- SrMgPd (P-62m): r²SCAN volume per atom 24.9 Å³/atom
- trigonal ScMgB (P-3m1, #164): r²SCAN volume per atom 16.7 Å³/atom
- tetragonal LaSbSe (P4/nmm, #129): r²SCAN+rVV10 volume per atom 27.9 Å³/atom
- YAgSe2 (P3m1): HSE volume per atom 26.6 Å³/atom
- TiTaH7As4O18 (P1): r²SCAN volume per atom 11.0 Å³/atom
- monoclinic LiCdInO3 (C2/m, #12): r²SCAN volume per atom 11.8 Å³/atom
- cubic Cs2LiTlF6 (Fm-3m, #225): r²SCAN volume per atom 16.8 Å³/atom
- Zn2SeCl2 (C2): r²SCAN+rVV10 volume per atom 24.1 Å³/atom
- rhombohedral La2CuFeO6 (R-3, #148): r²SCAN+U volume per atom 11.8 Å³/atom
- hexagonal Ca2SbO3(OH)3 (P63cm, #185): r²SCAN volume per atom 11.9 Å³/atom
- tetragonal BaSe2 (barium diselenide) (I4/mcm, #140): r²SCAN+rVV10 volume per atom 31.1 Å³/atom; vs measured: BaSe2 (C2/c): volume 33.10 Å³/atom (diffraction)
- orthorhombic TiGe (Pnma, #62): r²SCAN volume per atom 15.9 Å³/atom
- tetragonal LuMn2Si2 (I4/mmm, #139): r²SCAN volume per atom 15.2 Å³/atom
- cubic MoReO6 (Fm-3m, #225): r²SCAN volume per atom 13.4 Å³/atom
- rhombohedral Sc2Ti2ON3 (R-3m, #166): r²SCAN volume per atom 10.3 Å³/atom
- monoclinic CdGeP2S6 (Pc, #7): r²SCAN+rVV10 volume per atom 21.1 Å³/atom